Computed values

Task: estimate the MACE-MPA-0 (machine-learned potential) result for Al2 Cu1 Rh1 (P4/mmm).
Answer: lowest optical phonon at the zone centre (negative if imaginary) 105.0 cm⁻¹

Task: estimate the GGA-PBEsol result for Al2 P1 Sb1 (P-4m2) (under +1.2% shear between [110] and [001]).
Answer: mean distance to the nearest neighbour 2.469 Å, shortest distance from P to its first shell of neighbours 2.421 Å and longest distance from P to its first shell of neighbours 2.428 Å

Task: estimate the GGA-PBE result for Co3 Ge1 Ni1 Si3 (R3).
Answer: density of states within about 0.2 eV of the Fermi level 0.407 states/eV per atom

Q: What does r²SCAN give for Nb1 Se4 W1 (P-6m2) (-3.6% biaxial strain parallel to (0001), zero out-of-plane strain)?
A: The density of states within about 0.2 eV of the Fermi level is 0.460 states/eV per atom.

Q: What does GGA-PBEsol give for Mg1 O3 Si1 (C2/m) ((001) in-plane biaxial strain of +4.5%)?
A: The volume is 10.8 Å³ per atom.
Measurements on unstrained Mg1 O3 Si1 (Pbca) find a volume of 10.42 Å³/atom (diffraction).

Q: What does r²SCAN give for Mn3 Pt1 (P63/mmc) (ε_[1-100] = +4.5%, uniaxial)?
A: The calculated band gap is 0.00 eV.
Experimentally, unstrained Mn3 Pt1 (cubic L1_2, Pm-3m) has a band gap of 0 eV (metallic, no gap).

Task: estimate the HSE06+D3(BJ) result for Hg2SSe (Cc) (remark: doubtful: it includes the strain energy of another functional's geometry).
Answer: energy relative to the Pmc21 order 2.514 meV/atom

Q: What does SCAN give for MgTiO3 (P4mm) (at 10 GPa)?
A: The volume is 11.1 Å³ per atom.
In experiments on MgTiO3 (R-3) at ambient pressure, the volume is 10.25 Å³/atom (diffraction).

Q: What does GGA-PBE give for Co4 Nb1 Ti1 (Pmma) (remark: doubtful: it includes the strain energy of another functional's geometry)?
A: The formation energy is -0.21 eV per atom.

Q: What does PET-MAD-S 1.6 (machine-learned potential) give for C6 Nb1 Ta2 Ti3 (P3m1) ((0001) in-plane biaxial strain of +2.4%)?
A: The volume is 11.0 Å³ per atom.

Q: What does r²SCAN give for N3 Sc2 Y1 (Immm) (pressure: 2 GPa)?
A: The lowest optical phonon at the zone centre (negative if imaginary) is 172.8 cm⁻¹.

Q: What does LDA give for Ga3 P5 Sb2 (R3m)?
A: The formation energy is -0.13 eV per atom.

Task: estimate the GGA-PBE result for Lu1 O6 Sc2 Y1 (Pm) (remark: doubtful).
Answer: mean distance to the nearest neighbour 2.100 Å, lattice constant a 6.130 Å and lattice constant c 6.571 Å

Q: What does SevenNet-0 (machine-learned potential) give for WCr2B3 (C2/m)?
A: The shear modulus (Hill average) is 87.88 GPa, the Young's modulus (Hill average) is 241.3 GPa and the energy relative to the Amm2 order is 7.970 meV/atom.

Task: estimate the GGA-PBE result for Mn1 Pd1 (Pm-3m).
Answer: density of states within about 0.4 eV of the Fermi level 0.588 states/eV per atom and largest spin moment on one atom 3.597 μB
When Mn1 Pd1 (CuAuI type, P4/mmm) is measured, the ordered moment is 4.4 μB (for Mn, 298 K, neutron diffraction).

Task: estimate the r2SCAN+D3(BJ) result for Mo1 Re1 S2 Se2 (P-6m2).
Answer: density of states within about 0.2 eV of the Fermi level 0.381 states/eV per atom

Task: estimate the r²SCAN result for Ge1 Si1 (P3m1).
Answer: elastic Debye temperature 475.9 K

Task: estimate the r²SCAN result for Pb2HfNbO6 (P4/mmm).
Answer: volume 13.8 Å³ per atom

Q: What does PET-OMat-S (machine-learned potential) give for O8 Ta3 W1 (Cmmm) ((001) in-plane biaxial strain of +2%)?
A: The volume is 12.5 Å³ per atom.

Q: What does GGA-PBE give for Ta3W3C5 (Cm)?
A: The calculated band gap is 0.00 eV.

Task: estimate the GGA-PBE result for La2 Pb1 S4 (I-42d).
Answer: hole mass (harmonic mean over directions) 0.899 m_e

Q: What does GGA-PBE give for Ti5CoSb2 (I4/mcm)?
A: The volume is 17.4 Å³ per atom.

Task: estimate the GGA-PBE result for Bi2 O2 Te1 (I4/mmm).
Answer: formation energy -0.85 eV per atom

Task: estimate the GGA-PBE result for Cu1 F1 P1 Pb1 (P4/mmm) (at the lattice parameters of SnCuPF).
Answer: density of states within about 0.2 eV of the Fermi level 0.174 states/eV per atom and mean Fermi velocity 11.21 10⁵ m/s

Task: estimate the WC result for C1 Li1 Ni3 (Pm-3m) (at the lattice parameters of MgCNi3).
Answer: density of states within about 0.2 eV of the Fermi level 1.032 states/eV per atom and largest spin moment on one atom 0.000 μB

Q: What does GGA-PBEsol give for CuAl3 (R-3m) (+1.5% biaxial strain in the (11-20) plane, other dimensions held)?
A: The density of states within about 0.2 eV of the Fermi level is 0.360 states/eV per atom, the energy relative to the unstrained cell is 3.879 meV/atom and the mean in-plane stress, positive in tension is 3.095 GPa.

Task: estimate the GGA-PBEsol result for Cd2 Mg1 S4 Zn1 (P3m1).
Answer: calculated band gap 1.53 eV

Task: estimate the r2SCAN+D3(BJ) result for bismuthinite (Bi2S3) ((001) in-plane biaxial strain of -2.4%).
Answer: longest distance from S to its first shell of neighbours 3.020 Å and strain normal to the (001) plane 1.780 %

Task: estimate the MS2 result for Ge2 Nb1 O6 Zr1 (Amm2).
Answer: density of states within about 0.2 eV of the Fermi level 0.337 states/eV per atom

Q: What does GGA-PBE give for Ir1 Na2 O3 (C2/m) (ε_[010] = +2.4%, uniaxial)?
A: The net magnetic moment is 0.17 μB per atom.

Task: estimate the r²SCAN result for Ba2 O6 Ti1 Zr1 (Fm-3m) (ε_[111] = -0.5%, uniaxial).
Answer: lattice constant a 8.189 Å, density 6.167 g/cm³, mean distance to the nearest neighbour 2.180 Å, shortest distance from Zr to its first shell of neighbours 2.106 Å, longest distance from Zr to its first shell of neighbours 2.106 Å and mean transverse strain 0.120 %

Q: What does GGA-PBE give for Al3 In1 O6 (Cm) ((001) in-plane biaxial strain of -0.5%)?
A: The mean electron effective mass is 0.34 electron masses.